HfNF [Pbcm]
functional: r2SCAN
shear modulus: 56.1 GPa
modulus of elasticity: 149 GPa

In2Pt [Fm-3m]
functional: PBE
ΔH_f: -0.47 eV per atom

monoclinic Li2CO3
functional: r2SCAN
theoretical electronic band gap: 5.84 eV
measured: optical gap 7.5 eV (roughly, between 7.1 and 7.6 eV by the onset's assumed shape, at 295 K, by reflection electron energy loss spectroscopy)

InCa [Pm-3m]
functional: r2SCAN
ρ: 4.55 g/cm^3
energy above the lowest-energy combination of other phases: 7 meV per atom
cohesive energy: 2.82 eV per atom
density of states at the Fermi level: 0.43 per eV per atom

danburite (CaSi2B2O8)
functional: an optimally tuned hybrid (PBE-based)
theoretical energy difference ΔE_g between the smallest direct and fundamental band gaps using the optimally tuned (OT) hybrid: 0.00 eV
SR exact-exchange weight from optimal tuning: 37.0 %
mean-square spread of the Wannier orbital chosen for optimal tuning: 0.81 Å²

InCrO4Cl [P4/n]
functional: G0W0@r²SCAN
theoretical G₀W₀ quasiparticle band gap: 4.59 eV

NiPrBC [P4/nmm]
functional: r2SCAN
ΔH_f: -0.42 eV per atom

3R-NbSe2
functional: optB86b-vdW
ρ: 6.36 g/cm^3
energy above the lowest-energy combination of other phases: -30 meV per atom
density of states at the Fermi level: 0.95 per eV per atom
measured: NbSe2 (hexagonal, P63/mmc): density 6.3 g/cm³ (298 K)

MgLaSi [Pnma], (102)-oriented surface
functional: r2SCAN
remark: perhaps lowered by a distortion
surface formation energy: 0.91 J/m2

β-Al2SrO4 [P6322]
functional: r2SCAN
ρ: 3.49 g/cm^3
energy above the lowest-energy combination of other phases: 44 meV per atom
cohesive energy: 6.18 eV per atom

Hf2TiRe [Fm-3m]
functional: r²SCAN+rVV10
ΔH_f: -0.18 eV per atom

half-Heusler AuLiSb, (111)-oriented surface
functional: r2SCAN
surface formation energy: 0.59 J/m2

Ti2Ca2SrO7 [I4/mmm]
functional: r2SCAN
volume per atom: 12.2 Å3/atom

VNaN2 [P41212]
functional: r2SCAN
ΔH_f: -0.91 eV per atom

Ga2PtIrBa2 [P21/m]
functional: r²SCAN+rVV10
ρ: 8.90 g/cm^3
energy above the lowest-energy combination of other phases: 73 meV per atom
cohesive energy: 4.68 eV per atom
density of states at the Fermi level: 0.51 per eV per atom

ZnTe:Li,S ([Li] = 10^20.3 cm⁻³, [S] = 10^20.3 cm⁻³) grown at 1000 °C with anion share 1
functional: r²SCAN
log10 of the hole concentration in cm⁻³: 20.28
common logarithm of the compensating charge per cubic centimetre: 18.2
log10 of the solid solubility limit in atoms/cm³: 20.78
supersaturation expressed as a chemical potential difference: -0.169 eV

W2NaP3 [P63/mmc]
functional: PBE
net magnetic moment μ: 0.00 μ_B/atom

Zn3CuTe4 [P63mc]
functional: PBE
ρ: 5.62 g/cm^3
energy above the lowest-energy combination of other phases: 43 meV per atom
cohesive energy: 2.39 eV per atom
density of states at the Fermi level: 0.42 per eV per atom

Ba2ClF3 [P-3m1]
functional: r2SCAN
volume per atom: 20.8 Å3/atom

Li3TcO5 [Pc]
functional: r²SCAN+rVV10
ρ: 3.58 g/cm^3
energy above the lowest-energy combination of other phases: 61 meV per atom
cohesive energy: 4.75 eV per atom

RbIrSn4 [I4/mcm]
functional: PBE
net magnetic moment μ: 0.00 μ_B/atom

Si: silicon with 3 N added, in charge state −1, structure e32ec5
functional: r2SCAN
relative energy (starting structure = 0): -5.48 eV

Al4GeAs2I2 [C2221]
functional: r²SCAN+rVV10
volume per atom: 27.5 Å3/atom

Sn4Ca3Se7 [I4/mmm]
functional: r²SCAN+rVV10
ρ: 5.13 g/cm^3
cohesive energy: 4.05 eV per atom

Na2B3N3S [P321]
functional: HSE06
theoretical smallest direct band-gap energy E_g,dir: 3.18 eV

GeO2, doped with 10^15 cm⁻³ Al, grown at 1300 °C with anion share 1 and 10^0 bar of hydrogen, annealed at 1100 °C
functional: r²SCAN
remark: hydrogen from H2 or its compound with the anion, whichever gives it the lower chemical potential; an upper limit
common logarithm of the compensating charge per cubic centimetre: 12

H–Si(NH)–O–Si–CN dimers at +0.5% strain
functional: PBE
strain and steric energy: 1.04 eV per dimer
ionization energy: 6.42 eV

U2SiSb [C2/m]
functional: r2SCAN
remark: the magnetic order is undecided
max. atomic moment: 2.50 Bohr magnetons
net magnetization: 0.00 T
modulus of the electron spin polarization P(E_F): 0.0 %
min(E_non-FM) − E_FM: -29.1 meV per magnetic atom

B2 PdSc
functional: r2SCAN
ρ: 7.03 g/cm^3
energy above the lowest-energy combination of other phases: -66 meV per atom
cohesive energy: 4.97 eV per atom
density of states at the Fermi level: 0.60 per eV per atom

BaNbF6 [R-3m]
functional: r2SCAN
remark: the magnetic order is undecided
net magnetic moment μ: 0.12 μ_B/atom

USiS [P4/nmm]
functional: r²SCAN, with faces that PET-OMat relaxed and DFT didn't
energy of formation for a particle size of 5 nm, from surface slabs optimised solely by an ML potential: -1.048 eV per atom

BeInF3 [Pnma], (001) surface
functional: r²SCAN+rVV10
ionization potential: 6.02 eV